trigonal AuB2C2Li (space group P-3m1), lattice fixed to that of LiAgB2C2; DFT-PBE; near-Fermi-level density of states (DOS, window half-width ≈ 0.2 eV) 0.216 states/eV per atom
trigonal CoFeNi (space group P3m1), under uniaxial strain of +2% in the [0001] direction; DFT-PBEsol; near-Fermi-level density of states (DOS, window half-width ≈ 0.2 eV) 1.219 states/eV per atom; average vF 2.528 10⁵ m/s; spin polarization around the Fermi energy -61.64 %; highest spin moment of any atom 2.362 Bohr magnetons; E_strained − E_unstrained 4.053 meV/atom; uniaxial tensile stress (negative in compression) 6.678 GPa
hexagonal AsFeRe (space group P-62m), at a pressure of 2.5 GPa; DFT-PBE; near-Fermi-level density of states (DOS, window half-width ≈ 0.2 eV) 0.690 states/eV per atom; spin polarization around the Fermi energy 25.36 %; highest spin moment of any atom 0.354 Bohr magnetons
Hf3VSe8, sheet, +1.6% biaxial strain in its plane; DFT-PBE (remark: doubtful: the average over energy may be far from the value at the Fermi level itself, and can even change the other way); near-Fermi-level density of states (DOS, window half-width ≈ 0.2 eV) 0.515 states/eV per atom
rhombohedral CHf5N4 (space group R-3m), (0001) plane strained biaxially by +3%, remaining dimensions unchanged; DFT-PBEsol; near-Fermi-level density of states (DOS, window half-width ≈ 0.2 eV) 0.307 states/eV per atom
monoclinic CGeSi2 (space group Pm), under uniaxial strain of +2.4% in the [001] direction; PBE+D3(BJ); near-Fermi-level density of states (DOS, window half-width ≈ 0.2 eV) 0.122 states/eV per atom
L12 Fe3Pt (space group Pm-3m); DFT-PBE; near-Fermi-level density of states (DOS, window half-width ≈ 0.2 eV) 1.093 states/eV per atom; average vF 3.139 10⁵ m/s; spin polarization around the Fermi energy -65.47 %; highest spin moment of any atom 2.796 Bohr magnetons; vs lab value: ordered moment 2.7 μB (for Fe)
hexagonal HfN2Nb (space group P-6m2), lattice fixed to that of HfMoN2; DFT (LDA); near-Fermi-level density of states (DOS, window half-width ≈ 0.2 eV) 0.484 states/eV per atom; average vF 5.498 10⁵ m/s
Ta2Rh (space group I4/mcm), on the lattice of Zr2Rh; DFT-r2SCAN; near-Fermi-level density of states (DOS, window half-width ≈ 0.2 eV) 0.993 states/eV per atom
ThCr2Si2-type LaCo2P2 (space group I4/mmm); DFT-PBE; near-Fermi-level density of states (DOS, window half-width ≈ 0.2 eV) 0.836 states/eV per atom
cubic Al (space group Im-3m); DFT-PBEsol; near-Fermi-level density of states (DOS, window half-width ≈ 0.2 eV) 0.423 states/eV per atom; average vF 16.07 10⁵ m/s
rock-salt HfN (space group Fm-3m), -1% uniaxial strain along [001]; DFT (LDA); near-Fermi-level density of states (DOS, window half-width ≈ 0.2 eV) 0.304 states/eV per atom; average vF 10.89 10⁵ m/s
hexagonal GePd2, (10-10) plane strained biaxially by +3%; DFT-PBE; near-Fermi-level density of states (DOS, window half-width ≈ 0.2 eV) 0.248 states/eV per atom
monoclinic GeIrPdSi (space group Pm); revPBE; near-Fermi-level density of states (DOS, window half-width ≈ 0.2 eV) 0.192 states/eV per atom
orthorhombic NiSi (space group Pmmn), under uniaxial strain of +2.4% in the [010] direction; DFT-PBE; near-Fermi-level density of states (DOS, window half-width ≈ 0.2 eV) 0.289 states/eV per atom; average vF 5.701 10⁵ m/s; E_strained − E_unstrained 1.191 meV/atom; uniaxial tensile stress (negative in compression) 1.663 GPa
trigonal Ga2Li2Se3Te (space group P3m1); PBE+D3 (remark: doubtful); near-Fermi-level density of states (DOS, window half-width ≈ 0.2 eV) 0.212 states/eV per atom
C15 W2Zr, (001) plane strained biaxially by -2.4%; PW91; near-Fermi-level density of states (DOS, window half-width ≈ 0.2 eV) 0.474 states/eV per atom; E_strained − E_unstrained 22.13 meV/atom; mean in-plane stress σ∥ (positive = tensile) -8.036 GPa
RuCoAl2 (space group P4/mmm), -0.8% biaxial strain in the (001) plane; DFT (LDA); near-Fermi-level density of states (DOS, window half-width ≈ 0.2 eV) 0.578 states/eV per atom; average vF 3.867 10⁵ m/s
C40 VSi2 (space group P6222); DFT-r2SCAN; near-Fermi-level density of states (DOS, window half-width ≈ 0.2 eV) 0.542 states/eV per atom; modulus of rigidity (Hill average) 162.8 GPa; VRH Young's modulus 379.5 GPa; elastic tensor component C11 400.1 GPa; elastic tensor component C12 56.76 GPa; elastic tensor component C13 79.35 GPa; vs lab value: shear modulus 147.9 GPa (single crystal, Hill average of measured single-crystal elastic constants), Young's modulus 331 GPa, C11 357.8 GPa (experimental value quoted from Chu et al. 1996), C12 50.6 GPa (experimental value quoted from Chu et al. 1996), C13 68.1 GPa (experimental value quoted from Chu et al. 1996)
tetragonal Ba2O6RuSn (space group P4/mmm); DFT-PBE; near-Fermi-level density of states (DOS, window half-width ≈ 0.2 eV) 0.317 states/eV per atom
orthorhombic HfRuSi4 (space group Amm2), at a pressure of 4 GPa; DFT-PBE (remark: doubtful); near-Fermi-level density of states (DOS, window half-width ≈ 0.2 eV) 0.135 states/eV per atom
K4Cd2CS2 (space group P4/mmm), at 1.5 GPa; DFT-r2SCAN; near-Fermi-level density of states (DOS, window half-width ≈ 0.2 eV) 0.445 states/eV per atom
half-Heusler MgAuSn (space group F-43m), -1.2% uniaxial strain along [110]; DFT-PBEsol; near-Fermi-level density of states (DOS, window half-width ≈ 0.2 eV) 0.341 states/eV per atom; average vF 9.977 10⁵ m/s; E_strained − E_unstrained 0.981 meV/atom; uniaxial tensile stress (negative in compression) -1.085 GPa
TiPd2Hg (space group Fm-3m), on the lattice of TiPd2Zn; DFT-PBE; near-Fermi-level density of states (DOS, window half-width ≈ 0.2 eV) 0.767 states/eV per atom; average vF 3.702 10⁵ m/s